Computed values

| compound | symmetry | case | observed | functional | remark | result |
|---|---|---|---|---|---|---|
| LaSO | Cmce | shear strain of +3.6% between the [100] and [001] directions | unstrained LaSO (Cmce): band gap = 2.56 eV (powder, diffuse reflectance) | WC | - | calculated E$_g$ 1.35 eV |
| SrSnF$_6$ | R$\bar{3}$ | - | - | WC | doubtful: it includes the strain energy of another functional's geometry | E$_{form}$ -3.08 eV/atom |
| Pd7Pb | Fm-3m | at 2 GPa | - | r²SCAN+SOC | - | volume per atom 15.7 Å³/atom |
| PbCO$_3$ | Pmmn | pressurized to 4 GPa | PbCO3 (Pnma) at ambient pressure: volume = 13.50 Å³/atom (diffraction) | rev-vdW-DF2 | - | volume per atom 11.6 Å³/atom |
| gamma-glycine (C$_2$H$_5$NO$_2$) | - | pressurized to 4 GPa | - | HSE06+D3 | - | conduction-band effective mass 2.05 mₑ |
| NaBeBi | P4/nmm | - | - | TASK | - | orientationally averaged effective hole mass (harmonic average) 0.215 mₑ |
| Pb$_2$GeS$_3$ | Amm2 | - | - | r2SCAN | - | calculated E$_g$ 1.12 eV |
| W$_3$CrO$_{12}$ | I4mm | - | - | r2SCAN | - | calculated E$_g$ 0.00 eV |
| Sn$_2$GeS$_6$ | R$\bar{3}$ | pressurized to 4 GPa | - | LDA | - | calculated E$_g$ 0.72 eV |
| HfTa$_3$CN$_2$ | Imm2 | - | - | LDA | doubtful: it includes the strain energy of another functional's geometry | E$_{form}$ -1.21 eV/atom |
| Ba$_2$Ga$_3$Al$_4$Ge | P$\bar{4}$m2 | +4.5% (001) biaxial strain, out-of-plane dimension fixed | - | r2SCAN | - | avg. NN distance r$_{NN}$ 2.892 Å; minimum first-shell distance around Ga 2.690 Å; largest Ga–ligand distance in the first coordination shell 2.775 Å |
| VCr | Imma | - | - | r2SCAN | - | mean density of states in a window of roughly ±0.2 eV centred on E$_F$ 0.770 states/eV per atom; Fermi-surface average of v$_F$ 4.150 10⁵ m/s; modulus of rigidity (Hill average) 74.97 GPa; Hill-averaged Young's modulus 203.1 GPa; Hill-averaged Poisson ratio 0.355; speed of sound (longitudinal, polycrystalline) 6.890 km s⁻¹ |